Simulation summary

SevenNet-l3i5 (machine-learned potential) gives the As_In⁰ defect in InGaAsSb in R3m (28-atom cell, from the pure elements) an E_f of 1.09 eV. GGA-PBE gives the Sb_Nb defect in TaNbS3Se in P3m1 (1 in 4) an average DOS within approximately ±0.4 eV of the Fermi level of 0.523 states/eV per atom. LDA predicts that the Sb_Ge defect in Ni4GeSi3 in R3 (1 in 4) (remark: doubtful: it includes the strain energy of another functional's geometry) has an energy of substitution of 1.66 eV. GGA-PBEsol gives RuNiGe2 in P21 a unit-cell edge length a of 4.700 Å, a unit-cell parameter b of 4.760 Å, a lattice constant c of 4.740 Å, a density of 9.553 g/cc, a mean nearest-neighbour distance of 2.425 Å and a lattice angle β of the conventional cell of 90.10 deg. r²SCAN gives MgMnO3 in R-3 a largest atomic spin magnetic moment of 2.804 μB. When it is measured, the ordered moment is 2.527 μB (for Mn, 3 K, powder neutron diffraction). PBE+D3(BJ) predicts that the Bi_Ta defect in TaWSSe3 in P3m1 (1 in 4) has a unit-cell edge length a of 3.388 Å, a lattice constant c of 12.56 Å, a mean dopant-site bond length (CN = 6) of 2.739 Å and a volumetric strain based on volume per atom of 4.394 %. GGA-PBEsol predicts that the (001) surface of orthorhombic NiGe in Pnma (8.6 Å film) has an average DOS within approximately ±0.2 eV of the Fermi level of 0.491 states/eV per atom. r²SCAN gives the (010) face of InGa2P3 in Imm2 (17.7 Å film) an ionisation energy of 5.53 eV. GGA-PBE predicts that the (0001) surface of hcp Gd in P63/mmc (8.5 Å film) has a calculated E_g of 0.00 eV. When bulk Gd (α, P63/mmc) is measured, the band gap is 0 eV (a metal, no gap). rVV10 predicts that the Fe_Mo defect (next to 6 Te) in Mo4SSe3Te4 in P3m1 (1 in 16) has a total magnetization of the cell of 1.999 μB and a largest atomic spin magnetic moment of 1.949 μB. HSE06+D3(BJ) predicts that the (11-20) face of Cd2ZnS3 in P3m1 (4.1 Å film) has a calculated smallest direct gap of 3.305 eV. HSE06@PBE gives the (001) face of stishovite (silica) in P42/mnm (4.0 Å film) a CBM depth below vacuum of 4.48 eV. As measured, SiO2 (phase not stated) has an electron affinity of 0.9 eV. GGA-PBEsol gives the O_N defect (next to 6 Ti) in Hf2Ti3N5 in I4/mmm (20% O) an average DOS within approximately ±0.4 eV of the Fermi level of 0.418 states/eV per atom. r²SCAN predicts that Pd2BiSb in P-6m2 has an average DOS within approximately ±0.4 eV of the Fermi level of 0.482 states/eV per atom. GGA-PBE gives the As_Si defect in Ta2Si (ditantalum silicide) in I4/mcm (1 in 8) an average DOS within approximately ±0.4 eV of the Fermi level of 0.588 states/eV per atom. LAK predicts that Sc5InN6 in P-3m1 has a calculated largest gap near E_F of 0.951 eV and a calculated HOMO-LUMO energy gap ΔE_HL of 0.951 eV.